Calculated properties

[MEAM (force field)] Fe3CoMn3 (Cm): atomic volume = 11.9 Å³ per atom
[MACE-MPA-0 (machine-learned potential)] NbWS4, sheet, +2.4% biaxial strain in its plane: wavenumber of the lowest-lying optical phonon at the Brillouin zone centre (negative if imaginary) = 101.5 cm^-1
[HSE06] orthorhombic Ga2N3Y (Immm, no. 71), keeping the Sc2YN3 lattice (remark: doubtful: the step to a band edge, which was taken from another method's bands, may not hold here): theoretical minimum direct band gap = 1.023 eV
[PBE+rVV10L] rhombohedral AgAsClNi (R3m, no. 160), at a pressure of 10 GPa: atomic volume = 16.1 Å³ per atom
[PBEsol] tetragonal AgHf2In (P4mm, no. 99): enthalpy of formation = -0.14 eV atom⁻¹
[PW91] orthorhombic Ba3O9Ti2Zr (Cmm2, no. 35): theoretical minimum direct band gap = 2.485 eV
[r2SCAN] tetragonal Al5Ta3 (P4/mmm, no. 123): enthalpy of formation = -0.28 eV atom⁻¹
[LDA] Ruddlesden–Popper Ba3O7Zr2: atomic volume = 15.5 Å³ per atom
[MACE-MPA-0 (machine-learned potential)] tetragonal AsBi4 (I4/mmm, no. 139) (remark: doubtful: it relaxed to a cell whose proportions differ from the given one's by over 8%): wavenumber of the lowest-lying optical phonon at the Brillouin zone centre (negative if imaginary) = -35.92 cm^-1
[rSCAN] antiperovskite Ca3PbO (Pm-3m), at 3 GPa (remark: doubtful: the differences between the cells may be largely numerical noise or rounding): wavenumber of the lowest-lying optical phonon at the Brillouin zone centre (negative if imaginary) = 78.50 cm^-1
[PBEsol] Lu (P63/mmc), -2.25% uniaxial strain along [0001]: average DOS within approximately ±0.2 eV of the Fermi level = 1.638 states/eV per atom, average electron speed at the Fermi level = 3.156 10⁵ m/s
[PBE] trigonal HfN4TaV2 (P3m1, no. 156), keeping the HfTi2TaN4 lattice: mean NN distance = 2.170 Å, mean bond length between the V site and its 6 nearest neighbours = 2.152 Å
[PBE] orthorhombic GeSbScTe4 (Cmme, no. 67): energy relative to the ordered I-4m2 structure = 14.69 meV/atom
[PET-OMat-S (machine-learned potential)] orthorhombic Ag3Cu3Sn2 (Amm2, no. 38), ε_biax = -1% in the (010) plane: elastic strain energy = 1.113 meV/atom, mean in-plane stress (negative in compression) = -0.824 GPa
[WC] orthorhombic ordered Sn0.5Ge0.5O2 (Cmmm, no. 65), ε_biax = +2% in the (001) plane: theoretical minimum direct band gap = 0.407 eV
[HSE06] monoclinic ordered PtSe1.75Te0.25 (Cm, no. 8): theoretical E_gap = 0.00 eV
[GFN1-xTB (tight binding)] rutile titanium(IV) oxide, ε_biax = -1.5% in the (001) plane: wavenumber of the lowest-lying optical phonon at the Brillouin zone centre (negative if imaginary) = -182.2 cm^-1
[PET-MAD-S 1.6 (machine-learned potential)] GeBi2S2Te2 (I-4m2), at 4 GPa: atomic volume = 26.3 Å³ per atom
[PET-OMat-S (machine-learned potential)] monoclinic ordered Hf0.5Ti0.5MoSi2 (Pm, no. 6) (remark: without LO-TO splitting): highest optical phonon frequency at Γ = 432 cm^-1
[SevenNet-l3i5 (machine-learned potential)] Al4P3As (Amm2): Voigt–Reuss–Hill shear modulus = 38.45 GPa, modulus of elasticity (Hill average) = 99.77 GPa, Poisson's ratio from the Hill-averaged bulk and shear moduli = 0.297, empirically estimated Vickers hardness = 5.806 GPa, polycrystalline P-wave velocity = 7.057 km s⁻¹, aggregate shear-wave velocity VS = 3.790 km s⁻¹
[RPBE] Pd2CuSn (P-6m2): atomic volume = 19.1 Å³ per atom
[r2SCAN] orthorhombic In2Se4Sr (Cccm, no. 66): conduction-band effective mass = 0.23 m₀
[PBEsol] cubic strontium zirconium trioxide (Pm-3m, no. 221): theoretical density = 5.370 g/cm^3, mean NN distance = 2.233 Å, a-axis lattice constant = 4.124 Å, mean bond length between the Zr site and its 6 nearest neighbours = 2.062 Å [experiment: density 5.48 g/cm³ (cubic perovskite, pycnometry), a = 4.154 Å (cubic perovskite, high-temperature phase, stable above 1360 K)]
[PBE+rVV10L] orthorhombic CaCd2S3 (Cmmm, no. 65) (remark: doubtful: it includes the strain energy of another functional's geometry): enthalpy of formation = -0.80 eV atom⁻¹
[PET-OMAD-S (machine-learned potential)] orthorhombic ordered Zr0.2Hf0.8N (Immm, no. 71) (remark: without LO-TO splitting): highest optical phonon frequency at Γ = 568 cm^-1
[GW (G0W0 from PBEsol)] orthorhombic Ge5Si (Imm2, no. 44), uniaxially strained by -2% along [100]: theoretical minimum direct band gap = 1.254 eV
[SevenNet-0 (machine-learned potential)] rhombohedral As5LaY4 (R-3m, no. 166): enthalpy of formation = -1.55 eV atom⁻¹
[MACE-MPA-0 (machine-learned potential)] GdH3O3 (P63/m), -1% biaxial strain in the (0001) plane: atomic volume = 9.1 Å³ per atom [experiment: unstrained GdH3O3 (P63/m): volume 9.00 Å³/atom (diffraction)]
[r2SCAN] chalcopyrite LiInTe2 (I-42d): theoretical density = 4.696 g/cm^3, mean NN distance = 2.777 Å, a-axis lattice constant = 6.490 Å, lattice constant c = 12.66 Å, mean bond length between the In site and its 4 nearest neighbours = 2.809 Å [experiment: density 4.87 g/cm³ (tetragonal), a = 6.419, c = 12.486 Å (tetragonal)]
[PET-MAD-S 1.6 (machine-learned potential)] wurtzite AlAs (P63mc): atomic volume = 23.0 Å³ per atom [experiment: AlAs (F-43m): volume 22.67 Å³/atom (diffraction)]
[PBE] V3Ag3B (Fd-3m): enthalpy of formation = 0.25 eV atom⁻¹
[rev-vdW-DF2] monoclinic PdPtSe4 (P2_1/c, no. 14), +3% biaxial strain parallel to (001), zero out-of-plane strain: mean NN distance = 2.480 Å, distance from selenium to the closest atom in its first coordination shell = 2.471 Å, longest Se–X distance (X = first-shell neighbor) = 2.509 Å